Computed values

| compound | space group | system | lab value | functional | volume per atom [Å³ per atom] |
|---|---|---|---|---|---|
| cubic intermetallic CaGa5 | F-43m, cubic | at 0.5 GPa | - | WC | 19.6 |
| tetragonal calcium copper oxide (CaCu2O2) | I4_1/amd, tetragonal | at 20 GPa | - | PET-MAD-S 1.6+D3(BJ) (machine-learned potential) | 10.9 |
| L12 NbRh3 | - | at 7.5 GPa | NbRh3 (Pm-3m) at ambient pressure: volume 14.34 Å³/atom (diffraction) | GGA-PBEsol | 13.9 |
| rhombohedral NaNbO3 | R3c, rhombohedral | - | volume 11.93 Å³/atom (84 K, diffraction) | LDA | 11.6 |
| orthorhombic ordered Ga0.75Al0.25P | Pmm2, orthorhombic | -1% uniaxial strain along [001] | - | PBE+D3(BJ) | 20.5 |
| rhombohedral Si5C3Ge2 | R3m, rhombohedral | - | - | GGA-PBEsol | 13.5 |
| rhombohedral ordered In0.5Ga0.25Al0.25P | R3m, rhombohedral | at 3 GPa | - | r2SCAN+D3(BJ) | 21.9 |
| monoclinic ordered Sn0.375Si0.625 | C2/c, monoclinic | - | - | PET-OMAD-S (machine-learned potential) | 24.9 |